Calculated properties

1. hcp Ru (P63/mmc), +2.25% biaxial strain in the (0001) plane: GFN1-xTB (tight binding) strain energy per atom 19.55 meV per atom, average in-plane stress (σxx + σyy)/2 (tensile > 0) 8.840 GPa
2. beta-Si3N4 (P63/m), +1.5% uniaxial strain along [0001]: DFT (PBEsol) cell parameter a 7.605 Å, unit-cell edge length c 2.955 Å, D_calc 3.148 g/cm^3, mean distance to the closest neighbouring atom 1.737 Å, shortest center-to-vertex distance in the Si coordination polyhedron 1.734 Å, distance from Si to its farthest first-shell neighbor 1.751 Å [lab value: unstrained Si3N4 (P63/m): density = 3.25 g/cm³ (ceramic, 298 K, hot-pressed commercial grade, NC 132); unstrained Si3N4 (β, P63/m): a = 7.608, c = 2.911 Å]
3. lithium formate monohydrate (LiCH3O3), under an applied pressure of 1 GPa: PBE+D3(BJ) atomic volume 9.1 Å3/atom
4. Fe3Co3Ga2C (P4mm, #99), under an applied pressure of 4.5 GPa: DFT (PBE) atomic volume 10.9 Å3/atom
5. V3Ge (P63/mmc): r2SCAN meta-GGA magnetic moment per atom 0.27 Bohr magnetons per atom
6. In3GaP3Sb (Pmm2, #25): PET-OMat-S (machine-learned potential) E_f -0.19 eV/atom
7. PtPdFe2 (C2/m, #12): MACE-MPA-0 (machine-learned potential) lowest ω_opt(Γ) (< 0 if imaginary) 99.86 cm-1
8. FeBr2, nanosheet: DFT (PBEsol) electron work function 5.12 eV
9. Cd6S3Se2Te (P3m1): DFT (PBE) cell parameter a 4.337 Å, unit-cell edge length c 21.30 Å, D_calc 5.054 g/cm^3, mean distance to the closest neighbouring atom 2.622 Å
10. In3GaAl2N6 (P3m1): DFT (PBE) computed smallest direct gap 0.246 eV
11. TaVCN (P4/mmm, #123): DFT (PBE) E_f -0.72 eV/atom
12. WV2S6, nanosheet, cell parameters taken from WMo2S6: DFT-LDA magnetic moment per atom 0.00 Bohr magnetons per atom
13. SrCo2ZrO6 (P4/mmm, #123): DFT (PBEsol) atomic volume 10.0 Å3/atom
14. In2AlSb3 (P3m1): DFT-LDA Debye temperature from elastic constants 226.9 K
15. YIn2AlN4 (I-4m2, #119): PET-OMAD-S (machine-learned potential) E_f -0.58 eV/atom
16. GaAlO3 (R3c, #161), -3% [0001] uniaxial strain: SevenNet-l3i5 (machine-learned potential) atomic volume 9.2 Å3/atom
17. LuYTi2O6 (P4/mmm, #123): SevenNet-0 (machine-learned potential) lowest ω_opt(Γ) (< 0 if imaginary) -309.0 cm-1
18. L10 NiFe, +1% [100] uniaxial strain: optB88-vdW atomic volume 11.2 Å3/atom [lab value: unstrained NiFe (P4/mmm): volume = 11.49 Å³/atom (diffraction)]
19. FeCo2NiB2 (Cm, #8), shear strain of +3.6% between the [010] and [100] directions: DFT (PBEsol) magnetic moment per atom 0.61 Bohr magnetons per atom
20. VSnS4 (P-3m1, #164), +1% [1-100] uniaxial strain: PBE+D3(BJ) N(E) within ~0.2 eV of EF 0.315 states/eV per atom, DOS spin polarization near EF 89.56 %, max. atomic spin moment ms 1.124 μB, strain energy per atom 0.747 meV per atom, applied uniaxial stress (σ > 0 for tension) 1.149 GPa
21. Sr2CrMoO8 (I-4m2): r2SCAN meta-GGA (remark: doubtful) orientationally averaged effective hole mass (harmonic average) 7.636 m₀
22. InGaSbAs (Pmm2, #25): PET-OMat-S (machine-learned potential) atomic volume 29.9 Å3/atom
23. InAlPAs (R3m, #160), biaxial ε∥ = -1.5%, (0001) plane: DFT-LDA lowest ω_opt(Γ) (< 0 if imaginary) 66.51 cm-1
24. Ti5NbN6 (P-3m1, #164), +2.25% [1-100] uniaxial strain: rev-vdW-DF2 N(E) within ~0.4 eV of EF 0.449 states/eV per atom
25. Sc2O3 (Ia-3), on the lattice of Y2O3: DFT (PBEsol) average electron effective mass 1.70 m₀
26. hexagonal-diamond Ge, biaxial ε∥ = +2.4%, (0001) plane: DFT (PBE) (remark: without LO-TO splitting) highest-frequency Γ mode without LO–TO splitting 272 cm-1 [lab value: unstrained Ge (4-layer polytype, P63/mmc): highest zone-centre phonon = 299 cm⁻¹ (powder, Raman)]
27. NiHgO2 (P2_1/c, #14): DFT (PBEsol) D_calc 9.544 g/cm^3, mean distance to the closest neighbouring atom 1.909 Å, cell parameter a 5.105 Å, b-axis length 4.026 Å, unit-cell edge length c 5.162 Å, β angle of the conventional unit cell 107.2 degrees
28. fcc Ni: DFT (PBEsol) elastic stiffness c12 183.1 GPa, elastic stiffness c44 145.8 GPa, max. atomic spin moment ms 0.644 μB [lab value: C12 = 147.3 GPa (single crystal, 293 K, adiabatic), C44 = 118 GPa (fcc, single crystal), ordered moment = 0.62 μB (for Ni, neutron scattering)]
29. AlSbP2Br2 (P2/m, #10), under an applied pressure of 3 GPa: PBE+D3(BJ) N(E) within ~0.2 eV of EF 0.224 states/eV per atom
30. TaRu3 (Pm-3m, #221), +1% [110] uniaxial strain: LAK atomic volume 15.2 Å3/atom
31. BaHg2CTe (P3m1, #156): PET-MAD-S 1.6 (machine-learned potential) atomic volume 26.9 Å3/atom
32. SnSi2Ge3 (Cm, #8): MACE-MPA-0 (machine-learned potential) bulk modulus B 63 GPa